Simulation summary

[PET-OMat-S (machine-learned potential)] ordered Ge₀.₂₅Si₀.₇₅ in Fmm2, no. 42, uniaxial [100] strain of -1%: average volume per atom = 22.2 Å^3/atom
[r2SCAN] Se2 Ti1 in I4₁/amd, no. 141: average volume per atom = 23.0 Å^3/atom [observed: Se2 Ti1 (P-3m1): volume 21.80 Å³/atom (diffraction)]